DFT results

| Formula | Space group | Case | measured | Method | Remark | Result |
|---|---|---|---|---|---|---|
| Sr3MoO6 | C2/m | uniaxial [010] strain of -0.75% | - | GGA-PBEsol | - | atomic volume 14.6 Å3/atom |
| C7H8Se | P2_1 | - | - | r²SCAN+D3(BJ) | - | hole eff. mass (directional harmonic avg.) 3.061 mₑ |
| TiFe3Al2 | P4/mmm | -2.4% biaxial strain in the (001) plane | - | EAM (force field) | doubtful: it relaxed to a cell whose proportions differ from the given one's by over 8% | strain energy per atom -2.852 meV per atom; average in-plane normal stress (+ tensile, − compressive) 3.968 GPa |
| Y4Au3Zn | P4/mmm | -2% biaxial strain in the (001) plane | - | r²SCAN | - | density of states N(E) averaged over approximately E_F ± 0.2 eV 0.573 states/eV per atom; average in-plane normal stress (+ tensile, − compressive) -2.649 GPa |
| Ta2WCo5Ni4 | Pmm2 | - | - | GGA-PBEsol | - | density of states N(E) averaged over approximately E_F ± 0.4 eV 0.633 states/eV per atom |
| Pb2Ge3 | R3m | - | - | PET-OMat-S (machine-learned potential) | - | Voigt–Reuss–Hill shear modulus 17.96 GPa; aggregate Young's modulus Y (VRH) 46.77 GPa; second-order elastic constant C11 68.12 GPa; second-order elastic constant C12 26.34 GPa; second-order elastic constant C13 23.14 GPa; second-order elastic constant C33 73.70 GPa |
| rhombohedral LaNiO3 | - | uniaxial [1-100] strain of +1.2% | unstrained LaNiO3 (R-3c): volume 11.25 Å³/atom (diffraction) | r²SCAN | - | atomic volume 11.1 Å3/atom |
| NiVO4 | P2/c | - | - | GGA-PBEsol | - | net spin moment 0.16 μB per atom |